FePt2Ni9 (P4/mmm, #123) | DFT (LDA) | total magnetic moment per atom: 0.72 μ_B/atom
GdAlO3 (R-3c), +3% uniaxial strain along [1-100] | hybrid DFT (HSE06) | total magnetic moment per atom: 1.40 μ_B/atom
Sc2Co3Si (P63/mmc, #194) | DFT-PBE | total magnetic moment per atom: 0.00 μ_B/atom
TiNb2TaO8 (Pm, #6), +3.6% equibiaxial strain in (010), other strain components zero | DFT-PBE (remark: doubtful) | total magnetic moment per atom: 0.00 μ_B/atom
MnAl3 (Pm-3m, #221) | BLYP | total magnetic moment per atom: 0.55 μ_B/atom
monoclinic MnSb2S4 (C2/m), +0.75% biaxial strain in the (001) plane | rev-vdW-DF2 | total magnetic moment per atom: 0.71 μ_B/atom
Li2FeCoO4 (P2/m, #10) | AM05 | total magnetic moment per atom: 0.57 μ_B/atom
Cr2HfGe2 (P2/c, #13) | DFT-PBE | total magnetic moment per atom: 0.00 μ_B/atom
PbFe2O4 (Cc, #9) | DFT (LDA) | total magnetic moment per atom: 0.00 μ_B/atom
FeNi2 (I4/mmm) | DFT-PBE | total magnetic moment per atom: 1.26 μ_B/atom [expt.: FeNi2 (alloy, Fm-3m): saturation moment per atom = 1.444 μB (2 K, SQUID)]
chromite (FeCr2O4), +2% uniaxial deformation along [110] | DFT-PBEsol | total magnetic moment per atom: 0.29 μ_B/atom [expt.: unstrained FeCr2O4 (Fd-3m): saturation moment per atom = 0.1143 μB (powder)]
NiB2O4F (P32, #145) | DFT (r2SCAN) | total magnetic moment per atom: 0.24 μ_B/atom
TmAgGe (P-62m) | DFT (LDA) | total magnetic moment per atom: 0.49 μ_B/atom
Mn3SnO (R-3m, #166) | DFT (LDA) | total magnetic moment per atom: 0.00 μ_B/atom
Mn3Zn2In (P4/mmm) | DFT-PBE | total magnetic moment per atom: 1.50 μ_B/atom
Ni (Fm-3m) | LAK | total magnetic moment per atom: 0.79 μ_B/atom [expt.: saturation moment per atom = 0.6 μB (bulk value)]
MnPd2 (Pnma) | DFT-PBEsol | total magnetic moment per atom: 0.00 μ_B/atom
sodium manganese dioxide (P-1, #2), (001) biaxial strain, ε = -2% | DFT-PBEsol | total magnetic moment per atom: 0.00 μ_B/atom
TiPtAl2 (Fm-3m, #225) | DFT-PBE | total magnetic moment per atom: 0.53 μ_B/atom
MnPtGe (P63/mmc, #194), ferromagnetic (0001) sheets with alternating magnetization | DFT-PBE | total magnetic moment per atom: 0.00 μ_B/atom [expt.: MnPtGe (P-62c): saturation moment per atom = 1.1 μB (powder, 1.8 K, SQUID magnetometry)]
NdMn2Si2 (I4/mmm, #139), +2.25% uniaxial deformation along [110], cell otherwise fixed | PBEsol+U | total magnetic moment per atom: 1.30 μ_B/atom [expt.: unstrained NdMn2Si2 (ThCr2Si2 type, I4/mmm): saturation moment per atom = 1.03 μB (powder, 4.2 K, at 20 kOe, Faraday method)]
Fe3In2 (R-3m, #166) | DFT-PBE | total magnetic moment per atom: 1.19 μ_B/atom
C14 ZrMn2 (P63/mmc, #194) | DFT (LDA) | total magnetic moment per atom: 0.00 μ_B/atom
Sc2CrAsP (Pnma, #62) | DFT-PBE | total magnetic moment per atom: 0.00 μ_B/atom
cobalt aluminide (P-6m2, #187) | DFT-PBE | total magnetic moment per atom: 0.30 μ_B/atom
Cs4V5O12 (P-3m1, #164) | DFT (r2SCAN) | total magnetic moment per atom: 0.24 μ_B/atom
K2CoPdF6 (P4/mmm, #123), keeping the K2CoNiF6 lattice | DFT (LDA) (remark: doubtful: a missing or small moment may come from starting with too little spin, or none) | total magnetic moment per atom: 0.24 μ_B/atom
CsK7Fe2O6 (C2/m) | DFT (r2SCAN) | total magnetic moment per atom: 0.50 μ_B/atom
MoFe2B4 (Immm, #71), -0.5% uniaxial deformation along [010] | DFT (r2SCAN) | total magnetic moment per atom: 0.29 μ_B/atom
cadmium manganite (I41/a, #88), keeping the MgMn2O4 lattice | DFT-PBEsol | total magnetic moment per atom: 1.13 μ_B/atom
Fe3CoNi2P3 (Amm2) | DFT-PBEsol | total magnetic moment per atom: 0.52 μ_B/atom
MgNi2Mn2O8 (Cmce, #64) | DFT (r2SCAN) | total magnetic moment per atom: 0.00 μ_B/atom